First-principles data

formula; symmetry; system; method; volume [Å³ per atom]; experimental value
C4H5N3O5; P-1; -3.6% biaxial strain in the (001) plane; rVV10; 9.3; unstrained C4H5N3O5 (P-1): volume 9.84 Å³/atom (170 K, diffraction)
Pb2ZnS2Se; Cmc21, No. 36; -0.5% biaxial strain in the (001) plane; DFT-PBEsol; 27.6; -
Ti3Mo5; P4/mmm; -; DFT-r2SCAN; 15.7; -
K2NiF4-type Sr2FeO4; -; spins parallel; DFT-PBEsol; 12.7; -
alpha-TiPt; -; +1% biaxial strain in the (100) plane; DFT-r2SCAN; 15.6; unstrained TiPt (Pm-3m): volume 16.26 Å³/atom (diffraction)
aluminum niobium vanadium oxide Al2NbVO8; Pmma, No. 51; -1.2% biaxial strain in the (001) plane; PET-MAD-S 1.6 (machine-learned potential); 11.5; -
C8H8O2Te2; P-1; +1% biaxial strain in the (001) plane; HSE06+D3; 12.6; -
cadmium diarsenide; I4122, No. 98; -; DFT-HSE06; 25.5; -
Y-Ir-Co compound Y2Ir2Co; Immm, No. 71; -; DFT-PBEsol; 18.7; -
Cu3Ga2Sb; P4/mmm; -; DFT-r2SCAN; 15.7; -
Ta-V-Pd compound TaVPd; P4mm, No. 99; at 1.5 GPa; SG4; 15.0; -
AlB3NP3; Pm, No. 6; -; GFN1-xTB (tight binding); 12.4; -